Computed values

With DFT-PBEsol, we obtain for the (11-20) surface of geikielite (MgTiO3) (space group R-3) (7.6 Å film) an ionization energy of 6.7 eV.
Calculations on a (100)-oriented Si₅CGe₄ surface (space group Imm2) (5.6 Å film) with DFT-PBE (remark: doubtful: it includes the strain energy of another functional's geometry) yield a surface energy of 1.0 J/m2.
With DFT (LDA), we obtain for a (110)-oriented NbNiSi surface (space group F4̄3m) (3.9 Å film) a surface energy of 2.4 J/m2.
With DFT-PBEsol, we obtain for Sn substituting for Al (site 1 of 5) in GaAl₅Sb₆ (space group P3m1) (1 in 15) (remark: doubtful: it includes the strain energy of another functional's geometry) a substitution energy of 0.9 eV.
With PET-OMat-S (machine-learned potential), we obtain for a (112̄0)-oriented Ti₂Co₃Al₃ surface (space group R3m) (5.5 Å film) a surface energy of 1.4 J/m2.
With MACE-MPA-0+D3(BJ) (machine-learned potential), we obtain for a neutral Cu interstitial in β-Ge3N4 (space group P63/m) (28-atom cell, N-rich) a defect formation energy of 2.0 eV.
Calculations on Si2GeN4 (space group P1) with DFT-PBE (remark: doubtful: it includes the strain energy of another functional's geometry) yield an energy of mixing from Ge3N4 and Si3N4 in the P31c structure of 6.732 meV/atom.
Calculations on Lu₂AlGaO₆ (space group R3) with DFT-r2SCAN yield a bulk modulus of 164 GPa.
Calculations on a neutral vacant Ga site in GaAs (space group P3m1) (36-atom cell, Ga-rich) with DFT-PBE (remark: doubtful: it includes the strain energy of another functional's geometry) yield a defect formation energy of 2.6 eV.
With DFT-r2SCAN, we obtain for a neutral vacant N site (site 5 of 7) in Hf₇ZrCN₇ (space group P1) (32-atom cell) a density of states within about 0.4 eV of the Fermi level of 0.260 states/eV per atom.
With DFT (LDA), we obtain for a (001)-oriented cubic RuSe₂ surface (11.9 Å film) a calculated smallest direct gap of 0.440 eV.
With SevenNet-0 (machine-learned potential), we obtain for Tl₂TiF₆ (space group P3̄m1) a shear modulus (Hill average) of 6.92 GPa, a Young's modulus (Hill average) of 19.00 GPa, an elastic constant C11 of 37.83 GPa, an elastic constant C12 of 26.84 GPa, an elastic constant C13 of 16.33 GPa and an elastic constant C33 of 32.44 GPa.
Calculations on a neutral Si-on-Mn antisite defect in LaMn₂Si₂ (space group I4/mmm) (25-atom cell) with DFT-PBE yield a density of states within about 0.4 eV of the Fermi level of 0.691 states/eV per atom, a spin polarisation near the Fermi level of -17.40 %, a net spin moment of the cell of 16.77 μB and a largest spin moment on one atom of 2.110 μB.
Calculations on AuAg (space group R-3m) with EAM (force field) yield a volume of 17 Å³/atom.
Calculations on a 2D sheet of graphite (C) (space group P6₃/mmc) (1 layer) with PW91 (remark: doubtful) yield a work function of 4.3 eV. In the lab, C (graphene monolayer, P63/mmc) shows a work function of 4.4 eV (monolayer, UPS).
With DFT-PBEsol, we obtain for Sc₂TaNbO₈ (space group Immm) an energy of formation of -3.2 eV/atom.
With DFT-PBEsol, we obtain for ScAlO₃ (space group R3c) a bulk modulus of 189 GPa. When ScAlO3 (orthorhombic perovskite, Pnma) is measured, the bulk modulus is 232 GPa (298 K).
Calculations on a (110) film of YCu (about 7 Å thick, with Zr for the outermost Y) with DFT-PBE yield a density of states within about 0.2 eV of the Fermi level of 1.263 states/eV per atom, a spin polarisation near the Fermi level of 21.60 % and a largest spin moment on one atom of 0.303 μB.
With DFT-PBEsol, we obtain for a (001)-oriented rutile-type CoF₂ surface (8.0 Å film) a surface energy of 0.8 J/m2.
With r2SCAN+D3(BJ), we obtain for Se substituting for Te (3-fold site) in In₃Te₄ (space group R3̄m) (1 in 16) a lattice constant a of 4.266 Å, a lattice constant c of 40.73 Å, a mean distance from the doped site to its 3 nearest neighbours of 2.698 Å and a change in volume per atom of -1.148 %.
With DFT-PBEsol, we obtain for Ru₂GeSi (space group P2₁) a calculated smallest direct gap of 0.281 eV. As measured, RuSi0.5Ge0.5 (alloy, P213) has a band gap of 0.2 eV (electrical transport).
With DFT-PBEsol, we obtain for CsRb₅O₆ (space group Imm2) a mean electron mass of 0.64 m_e.
Calculations on SnPb₂Si₃Ge₆ (space group P31m) with DFT (LDA) yield a calculated gap between filled and empty levels of 0.000 eV.
Calculations on a 2D sheet of 1T-TiSSe (space group P3m1) (3 layers) with r2SCAN+SOC yield a calculated band gap of 0.0 eV.